Sn3Au2 (space group No. 194), neutral V(Au) center, 40-atom cell by DFT-LDA => density of states within about 0.4 eV of the Fermi level 0.417 states/eV per atom
zinc-blende MgSe (space group F-43m), W substituting for Mg, 1 in 27 by optB88-vdW => net spin moment of the cell 4 μB, largest spin moment on one atom 2.472 μB
AlPd6Fe (space group No. 123), neutral Pd(Al) center, 32-atom cell, from the pure elements by r2SCAN+rVV10 (remark: doubtful: it includes the strain energy of another functional's geometry) => formation energy 2.16 eV
CdV2Br6, neutral Vac(Br) center (next to 1 Cd and 2 V) in a sheet, 27-atom cell by HISS (remark: not the ground state) => calculated widest gap near the Fermi level 3.256 eV, calculated gap between filled and empty levels 0.619 eV, net spin moment of the cell 17 μB, largest spin moment on one atom 2.737 μB
hexagonal Mg3BN3, Ta(Mg) center (3-fold site), 1 in 24 by PBEsol+SOC (remark: doubtful: the moment doesn't fit the electron count, so bands are partly filled on this k-mesh) => net spin moment of the cell 1.967 μB, largest spin moment on one atom 0.867 μB, largest orbital moment on one atom, in size 0.068 μB
TiSe (space group Pnma) by rev-vdW-DF2 => density of states within about 0.2 eV of the Fermi level 0.589 states/eV per atom
Pb2Ti4O9F2 (space group C2/m), neutral Pb vacancy, 34-atom cell by r2SCAN meta-GGA => calculated widest gap near the Fermi level 1.387 eV, calculated gap between filled and empty levels 1.383 eV; vs experiment: undoped Pb2Ti4O9F2 (C2/m): band gap 3.0 eV (powder, UV-visible diffuse reflectance)
AlGa4In3N8 (space group No. 156), neutral V(In) center (site 1 of 3), 48-atom cell by HSE06 hybrid DFT => net spin moment of the cell 3 μB, largest spin moment on one atom 0.635 μB